Compound & Symmetry & Case & experiment & Functional & Result \\
\hline
alpha′-Ag3In & Pm-3m & - & a = 4.144 Å (diffraction) & DFT (PBE) & length of lattice vector a 4.236 Å \\
Ge$_{3}$Si$_{3}$N$_{8}$ & Imm2 & - & - & DFT (PBEsol) & length of lattice vector a 5.636 Å; lattice parameter b 5.660 Å; unit-cell parameter c 7.992 Å \\
Ti2Ga & P63/mmc & Sn substituting for Ga, 1 in 12 & - & DFT (PBE) & length of lattice vector a 4.547 Å; unit-cell parameter c 5.485 Å; mean dopant-site bond length (CN = 11) 2.883 Å; change in average atomic volume 1.205 % \\
LiTi2O4 & Imm2 & N substituting for O (site 3 of 4), 1 in 20 & - & DFT (r2SCAN) & length of lattice vector a 3.802 Å; lattice parameter b 4.048 Å; unit-cell parameter c 9.092 Å; mean dopant-site bond length (CN = 5) 1.980 Å; change in average atomic volume 0.984 % \\
Ga3Al2As2Sb3 & R3m & Ge substituting for Ga (site 3 of 3), 16.7% Ge & - & DFT (PBE) & length of lattice vector a 4.280 Å; unit-cell parameter c 52.39 Å; mean dopant-site bond length (CN = 4) 2.707 Å; change in average atomic volume 1.348 % \\
CsRbZrCl$_{6}$ & F$\bar{4}$3m & - & - & DFT (PBE) & length of lattice vector a 10.57 Å \\
CdP$_{2}$ & I4$_{1}$22 & Ag-on-Cd substitution (AgCd), 25% Ag & - & DFT (r2SCAN) & length of lattice vector a 7.691 Å; unit-cell parameter c 4.465 Å; mean dopant-site bond length (CN = 4) 2.563 Å; change in average atomic volume -1.840 % \\
K2PtCl6-type Rb$_{2}$ZrCl$_{6}$ & - & - & a = 10.2 Å (K2PtCl6 type (J1_1)), density = 2.94 g/cm³ (298 K) & DFT (r2SCAN) & length of lattice vector a 10.22 Å; mass density 2.958 g/cm^3; avg. NN distance r$_{NN}$ 2.726 Å; mean bond length at the Rb site for 12-fold coordination 3.613 Å \\
YAl$_{3}$In$_{2}$N$_{6}$ & P3m1 & - & - & DFT (PBEsol) & length of lattice vector a 3.115 Å; unit-cell parameter c 15.30 Å \\
MoSe$_{2}$ & - & two-dimensional crystal & - & DFT (PBE) & length of lattice vector a 3.320 Å; avg. NN distance r$_{NN}$ 2.543 Å; thickness t measured between outermost atomic centres 3.342 Å; mean bond length at the Se site for 3-fold coordination 2.543 Å \\
In$_{2}$AlAs$_{2}$Sb & P3m1 & Cd-on-Al substitution (CdAl), 1 in 4 & - & DFT (PBEsol) & length of lattice vector a 4.322 Å; unit-cell parameter c 10.70 Å; mean dopant-site bond length (CN = 4) 2.722 Å; change in average atomic volume 0.978 % \\
GeSi$_{2}$ & P$\bar{3}$m1 & As-on-Ge substitution (AsGe), 1 in 8 & - & DFT (PBE) & length of lattice vector a 3.937 Å; unit-cell parameter c 9.610 Å; mean dopant-site bond length (CN = 4) 2.476 Å; change in average atomic volume -0.196 % \\
GaP & P3m1 & Zn substituting for Ga, under +0.75% of biaxial strain in the (0001) plane, 1 in 18 & - & DFT (PBE) & length of lattice vector a 3.909 Å; unit-cell parameter c 6.370 Å; mean dopant-site bond length (CN = 4) 2.382 Å; change in average atomic volume -0.063 % \\
SiGe3 & P3m1 & As substituting for Ge (site 3 of 9), 1 in 36 & - & DFT (PBEsol) & length of lattice vector a 3.958 Å; unit-cell parameter c 19.51 Å; mean dopant-site bond length (CN = 4) 2.499 Å; change in average atomic volume 0.325 % \\
Si$_{8}$Ge$_{7}$Sn & Cm & - & - & DFT (PBE) & length of lattice vector a 6.931 Å; lattice parameter b 4.001 Å; unit-cell parameter c 26.24 Å \\
zinc-blende SiGe & F-43m & Al substituting for Si, 1 in 16 & - & DFT (PBEsol) & length of lattice vector a 5.551 Å; mean dopant-site bond length (CN = 4) 2.447 Å; change in average atomic volume 0.614 % \\